Computed values

[PBE] hexagonal CsMgBr3 (No. 194), on the lattice of CsCdBr3: ⟨ε∞⟩ = 2.845, directionally averaged long-wavelength refractive index = 1.687, birefringence n∥ − n⊥ relative to the optic axis = 0.033
[PBE] trigonal MgZn3O4 (No. 156), +1.2% biaxial strain in the (0001) plane (remark: doubtful): ⟨ε∞⟩ = 4.420, directionally averaged long-wavelength refractive index = 2.102
[PBE+D3(BJ)] Sn2S3Se (P3m1) (remark: doubtful): ⟨ε∞⟩ = 9.067
[r2SCAN] trigonal CdZn2SSe2 (No. 156), at 1 GPa: ⟨ε∞⟩ = 6.090
[PBEsol] orthorhombic TiSiO4 (No. 65), -2.25% biaxial strain in the (010) plane (remark: doubtful): ⟨ε∞⟩ = 5.691
[PBEsol] Al4PAs2Sb (R3m) (remark: doubtful): ⟨ε∞⟩ = 10.00, directionally averaged long-wavelength refractive index = 3.163
[r2SCAN] trigonal Ti2Si3C5 (No. 156), at 5 GPa: ⟨ε∞⟩ = 10.32, directionally averaged long-wavelength refractive index = 3.212
[PBE] CdZnSe2 (Pmn21), on the lattice of CdZnS2 (remark: doubtful): ⟨ε∞⟩ = 7.161, directionally averaged long-wavelength refractive index = 2.676
[PBEsol] cubic ZnTe (No. 216), +2% biaxial strain in the (001) plane (remark: doubtful): ⟨ε∞⟩ = 9.223 [observed: unstrained ZnTe (cubic, F-43m): electronic permittivity = 7.3 (300 K)]
[PBEsol] rhombohedral InBN2 (No. 160) (remark: doubtful): ⟨ε∞⟩ = 8.347, directionally averaged long-wavelength refractive index = 2.889
[revPBE] β-Si3N4 (P63/m), +3.6% uniaxial strain along [1-100]: ⟨ε∞⟩ = 4.297, directionally averaged long-wavelength refractive index = 2.073 [observed: unstrained Si3N4 (P63/m): electronic permittivity = 4; unstrained Si3N4 (β, P63/m): refractive index = 2.05 (at 589 nm, least principal value)]
[r2SCAN+D3(BJ)] Li2PdO2 (Immm): ⟨ε∞⟩ = 4.912
[PBE+D3(BJ)] PbF4 (I4/mmm), on the lattice of SnF4: ⟨ε∞⟩ = 2.983, directionally averaged long-wavelength refractive index = 1.727, lowest optical phonon frequency at Γ (imaginary shown as negative) = 19.58 cm-1
[PBE] zinc-blende GaP (No. 216), -1.2% biaxial strain in the (001) plane: ⟨ε∞⟩ = 10.53, directionally averaged long-wavelength refractive index = 3.244 [observed: unstrained GaP (F-43m): electronic permittivity = 9.11 (300 K), refractive index = 3.0379 (at 2000 nm, minimum deviation in a prism)]
[LDA] trigonal ScAlN2 (No. 156): ⟨ε∞⟩ = 5.940
[PBEsol] B2 CsCl: ⟨ε∞⟩ = 2.984, directionally averaged long-wavelength refractive index = 1.727, birefringence n∥ − n⊥ relative to the optic axis = 0.000 [observed: electronic permittivity = 2.69, refractive index = 1.64 (at 589.3 nm)]